Simulation summary

Q: What does DFT (PBEsol) give for Fe4Co (I4/mmm)?
A: The ΔEf is -0.01 eV atom⁻¹.

Q: What does DFT (PBE) give for SrGeO3 (R32, no. 155)?
A: The ΔEf is -1.94 eV atom⁻¹.

Task: estimate the DFT-LDA result for rocksalt AgF (Fm-3m, no. 225) (uniaxial strain ∥ [001]: -1.2%).
Answer: D_calc 7.685 g/cc, average nearest-neighbor distance 2.365 Å, min. F–1NN distance 2.365 Å, d_max from F to its first coordination shell 2.407 Å and mean transverse strain ε_trans 0.553 %
In experiments on unstrained AgF (rock salt (B1), Fm-3m), the density is 7.076 g/cm³.

Task: estimate the DFT (PBEsol) result for CdSnTe2 (R-3m, no. 166).
Answer: ΔEf -0.28 eV atom⁻¹

Q: What does DFT (PBEsol) give for ZrTiO4 (P21/m)?
A: The V/N is 11.4 Å3/atom.

Task: estimate the CHGNet 0.3.0 (machine-learned potential) result for SnGeO4 (Cmmm) (+1.5% uniaxial strain along [100]).
Answer: lowest q = 0 optical phonon frequency ν_opt (minus sign if imaginary) 101.7 cm⁻¹

Q: What does PET-OMat-S (machine-learned potential) give for a two-dimensional structure of Zr4Se7S?
A: The ΔEf is -1.24 eV atom⁻¹.

Task: estimate the DFT (PBE) result for Sn2CuAg5 (Pm, no. 6) (+2% equibiaxial strain in (001)) (remark: doubtful: the k-mesh, or the interpolation on it, may be too coarse).
Answer: DOS within ~0.2 eV of EF 0.288 states/eV per atom

Task: estimate the BKS (force field) result for stishovite (SiO2) (P4_2/mnm, no. 136) (uniaxial strain ∥ [110]: +3%).
Answer: V/N 7.8 Å3/atom
When unstrained SiO2 (P42/mnm) is measured, the volume is 7.79 Å³/atom (diffraction).

Task: estimate the r2SCAN meta-GGA result for Ru3WO8 (Pmmm, no. 47) (-0.5% equibiaxial strain in (001)).
Answer: d_max from Ru to its first coordination shell 2.008 Å and lattice strain Δd/d0 of the (001) planes 0.274 %

Q: What does DFT (PBEsol) give for Ta3W4 (C2/m, no. 12)?
A: The mean distance between the tantalum site and the 8 closest atoms is 2.774 Å.

Q: What does r2SCAN meta-GGA give for Cd2SeTe (P3m1, no. 156) (+1.5% equibiaxial strain in (0001))?
A: The V/N is 32.6 Å3/atom.

Q: What does DFT (PBEsol) give for HfZrNb2O8 (Pm) (+1.5% uniaxial strain along [001])?
A: The unit-cell edge length a is 5.333 Å, the length of lattice vector b is 3.261 Å, the c is 7.926 Å, the D_calc is 7.358 g/cc, the average nearest-neighbor distance is 2.069 Å and the min. Nb–1NN distance is 2.038 Å.

Task: estimate the r2SCAN meta-GGA result for MgCl2 (Pnnm, no. 58) (remark: without LO-TO splitting).
Answer: highest Γ-point phonon frequency 318 cm⁻¹

Task: estimate the DFT (PBE) result for Ca2ZnO3 (Immm) (+3.6% biaxial strain in the (001) plane, other dimensions held) (remark: doubtful).
Answer: E_strain 25.91 meV/atom

Q: What does PBE0 give for PbCaPI (Pmm2, no. 25) (remark: doubtful: the step to a band edge, which was taken from another method's bands, may not hold here)?
A: The calculated min. direct gap is 2.337 eV.

Task: estimate the DFT-LDA result for a two-dimensional structure of CeTe3 (ε_biax = -2% in plane).
Answer: work function 4.65 eV

Task: estimate the revPBE+D3(BJ) result for SnC3O8 (P3m1).
Answer: calculated band-gap energy 1.21 eV

Task: estimate the r2SCAN meta-GGA result for PdPtSi2 (Pm, no. 6).
Answer: ΔEf -0.61 eV atom⁻¹

Task: estimate the DFT-LDA result for NbHf2TiO8 (Cmm2, no. 35).
Answer: net magnetic moment μ 0.07 μB/atom

Task: estimate the r2SCAN meta-GGA result for Al3GaN4 (P-43m, no. 215).
Answer: effective mass of electrons 0.45 m₀

Task: estimate the r2SCAN+rVV10 result for YbCs3F6 (Fm-3m, no. 225).
Answer: ΔEf -3.37 eV atom⁻¹

Q: What does DFT (PBEsol) give for Ni2CoSi6 (Immm, no. 71) (-0.75% equibiaxial strain in (001))?
A: The V/N is 12.6 Å3/atom.

Task: estimate the HSE06 hybrid DFT result for raspite (WPbO4) (uniaxial [100] strain of +1%, laterally clamped).
Answer: calculated min. direct gap 3.699 eV
Experimentally, unstrained WPbO4 (P21/c) has an optical gap of 3.75 eV (6 K, exciton band from reflectance with Kramers-Kronig analysis).